{"formula": "Li3H3N2", "sg": "#6", "xc": "r²SCAN+D4", "V/N [Å^3/atom]": 8.0}
{"formula": "hafnium diantimonide (HfSb2)", "sg": "#129", "measured": "HfSb2 (Pnnm): volume 24.00 Å³/atom (diffraction)", "xc": "MS1", "V/N [Å^3/atom]": 23.7}
{"formula": "hcp magnesium", "case": "uniaxial [11-20] strain of -2.4%", "measured": "unstrained Mg (P63/mmc): volume 23.79 Å³/atom (diffraction)", "xc": "DFT (r2SCAN)", "V/N [Å^3/atom]": 22.3}
{"formula": "silver aluminum selenide (AgAlSe2)", "sg": "#156", "case": "uniaxial [1-100] strain of +1.5%", "measured": "unstrained AgAlSe2 (I-42d): volume 23.83 Å³/atom (diffraction)", "xc": "PBEsol+D3(BJ)", "V/N [Å^3/atom]": 20.3}
{"formula": "AgBrCl", "sg": "P2/m", "xc": "DFT-LDA", "V/N [Å^3/atom]": 23.1}
{"formula": "Mo3Nb2Ti", "sg": "#35", "case": "+2.4% equibiaxial strain in (100)", "xc": "hybrid DFT (HSE06)", "V/N [Å^3/atom]": 16.8}
{"formula": "NiCu3", "sg": "Pmmm", "xc": "PET-OMat-S (machine-learned potential)", "V/N [Å^3/atom]": 11.5}
{"formula": "Mg6SeTe5", "sg": "#146", "xc": "DFT (PBEsol)", "V/N [Å^3/atom]": 32.0}
{"formula": "ZnCuPdLa", "sg": "#160", "case": "-1.2% equibiaxial strain in (11-20)", "xc": "PET-OMat-S (machine-learned potential)", "V/N [Å^3/atom]": 20.1}
{"formula": "Pt5Ta", "sg": "#65", "case": "P = 4 GPa", "xc": "r²SCAN+SOC", "V/N [Å^3/atom]": 15.3}
{"formula": "GaInSb2", "sg": "#160", "xc": "DFT (PBEsol)", "V/N [Å^3/atom]": 31.6}
{"formula": "indium antimonide (InSb)", "sg": "#63", "case": "+2.4% equibiaxial strain in (010)", "measured": "unstrained InSb (F-43m): volume 33.98 Å³/atom (diffraction)", "xc": "DFT (PBEsol)", "remark": "doubtful: it relaxed to a cell whose proportions differ from the given one's by over 8%", "V/N [Å^3/atom]": 28.0}
{"formula": "LaY2C3O9F3", "sg": "Amm2", "xc": "DFT-LDA", "V/N [Å^3/atom]": 10.9}
{"formula": "GaSiCN", "sg": "P3m1", "xc": "DFT-LDA", "V/N [Å^3/atom]": 10.7}
{"formula": "Sn2SrBaN4", "sg": "#82", "case": "uniaxial [110] strain of +0.5%", "xc": "r²SCAN+rVV10", "V/N [Å^3/atom]": 17.5}
{"formula": "dicobalt carbide (Co2C)", "sg": "#58", "measured": "volume 9.38 Å³/atom (diffraction)", "xc": "DFT (r2SCAN)", "V/N [Å^3/atom]": 8.9}
{"formula": "YTlSSe", "sg": "P-6m2", "case": "-3.6% uniaxial strain along [0001]", "xc": "LC-ωPBE", "V/N [Å^3/atom]": 26.9}
{"formula": "In4Cu2Fe", "sg": "#139", "xc": "DFT (r2SCAN)", "remark": "not the ground state", "V/N [Å^3/atom]": 18.3}
{"formula": "tellurium hexafluoride (TeF6)", "sg": "#229", "case": "P = 8 GPa", "xc": "rVV10", "V/N [Å^3/atom]": 14.4}
{"formula": "LiBiSSe", "sg": "R3m", "xc": "DFT (r2SCAN)", "V/N [Å^3/atom]": 22.9}
{"formula": "Al2AsSb", "sg": "#122", "xc": "DFT (r2SCAN)", "V/N [Å^3/atom]": 26.0}
{"formula": "SiSn", "sg": "#38", "xc": "DFT (PBEsol)", "V/N [Å^3/atom]": 26.9}
{"formula": "CdHfO3", "sg": "R3c", "xc": "DFT (r2SCAN)", "V/N [Å^3/atom]": 12.8}
{"formula": "MoSiGe", "sg": "#153", "xc": "HISS", "V/N [Å^3/atom]": 13.8}